OFR2 gives MnNi2 [Fd-3m, #227] (remark: not the ground state) a formation energy of -0.05 eV per atom.
HSE06+BSE gives orthorhombic BeSiN2 [Pna21] (at 2.5 GPa) a refractive index at 589 nm with excitons of 2.155.
GGA-PBEsol predicts that MgAuCuGa [F-43m] has a density of states within about 0.2 eV of the Fermi level of 0.224 states/eV per atom, a mean Fermi velocity of 12.41 10⁵ m/s, a shear modulus (Hill average) of 16.22 GPa, a Young's modulus (Hill average) of 46.29 GPa, an elastic constant C11 of 107.8 GPa and an elastic constant C12 of 104.6 GPa.
PET-OMat-S (machine-learned potential) gives HfFeIrIn [F-43m, #216] (remark: without LO-TO splitting) a highest zone-center phonon frequency of 197 cm⁻¹.
MACE-MPA-0+D3(BJ) (machine-learned potential) gives ordered Ga2S2Te0.5Se0.5 [Imm2, #44] a lowest optical phonon at the zone centre (negative if imaginary) of 47.78 cm⁻¹.
LDA predicts that In3Ga3AlSb7 [R3m, #160] (remark: doubtful: it includes the strain energy of another functional's geometry) has a formation energy of -0.09 eV per atom.
GGA-PBEsol predicts that Cs2Li3At5 [C2/m] (+3.6% biaxial strain in the (100) plane) (remark: without LO-TO splitting) has a highest zone-center phonon frequency of 281 cm⁻¹.
r2SCAN-L predicts that rock-salt TaC [Fm-3m] has a density of states within about 0.2 eV of the Fermi level of 0.319 states/eV per atom and a mean Fermi velocity of 9.387 10⁵ m/s.
rev-vdW-DF2 predicts that LiZnGe [F-43m] has a volume of 17.1 Å³ per atom. When LiZnGe (P-6m2) is measured, the volume is 16.49 Å³/atom (diffraction).
HSE03 gives ordered PbSi0.5Ge1.5 [P3m1, #156] a bulk modulus of 50 GPa.
SCAN+rVV10 gives 2H-NbSe2 (+4.5% shear, axes [1-100] and [0001]) a density of states within about 0.2 eV of the Fermi level of 0.912 states/eV per atom, an energy relative to the unstrained cell of 0.970 meV/atom and a shear stress of 0.242 GPa.
MS2 gives Sr4Zn [Pm-3m, #221] a formation energy of 0.04 eV per atom.
LDA predicts that Mo2Si [I4/mcm] has a density of states within about 0.4 eV of the Fermi level of 0.731 states/eV per atom.
PET-OMAD-S (machine-learned potential) gives Ba2RhTaO6 [Fm-3m, #225] a longitudinal speed of sound in a polycrystal of 6.065 km/s, a transverse speed of sound in a polycrystal of 3.424 km/s and an elastic Debye temperature of 481.7 K.
LDA predicts that TaTi2AlB [P4/mmm, #123] has a volume of 15.0 Å³ per atom.
r2SCAN+D3(BJ) predicts that Hf2ZrSe6 [R-3, #148] has a formation energy of -1.56 eV per atom.
HSE06 gives TiAl3-type TaPd3 ([100] axis strained by +3.6%, remaining dimensions unchanged) a lowest optical phonon at the zone centre (negative if imaginary) of 98.47 cm⁻¹.
GGA-PBEsol predicts that monoclinic AgCNS has a lowest optical phonon at the zone centre (negative if imaginary) of 29.20 cm⁻¹, a mean electronic relative permittivity of 5.064 and a long-wavelength refractive index (mean over directions) of 2.250.
HSE06 gives HfMnRuRh [F-43m] a density of states within about 0.2 eV of the Fermi level of 0.474 states/eV per atom, a spin polarisation near the Fermi level of 39.84 %, a shear modulus (Hill average) of 94.28 GPa, a Young's modulus (Hill average) of 242.3 GPa, an elastic constant C11 of 300.8 GPa and an elastic constant C12 of 131.8 GPa.
r²SCAN gives Cs2PdPt2Se4 [Fmmm, #69] (remark: doubtful) a static dielectric constant of 9.5.
PET-OMAD-S (machine-learned potential) gives Ti2Sn [I4/mmm, #139] (+2.4% shear, axes [001] and [100]) (remark: without LO-TO splitting) a highest zone-center phonon frequency of 268 cm⁻¹.
r²SCAN predicts that YCu4Ga [Cmmm, #65] has a lattice constant a of 5.037 Å, a lattice constant b of 8.702 Å, a lattice constant c of 4.102 Å, a density of 7.625 g/cm³ and a mean distance to the nearest neighbour of 2.570 Å.
PET-OMat-S (machine-learned potential) predicts that TaNi5Al4 [P4/mmm, #123] has a formation energy of -0.56 eV per atom.
PBEsol+D3 gives BaSnF6 [Fm-3m, #225] ((001) plane strained biaxially by +1.6%) a lowest optical phonon at the zone centre (negative if imaginary) of 22.32 cm⁻¹.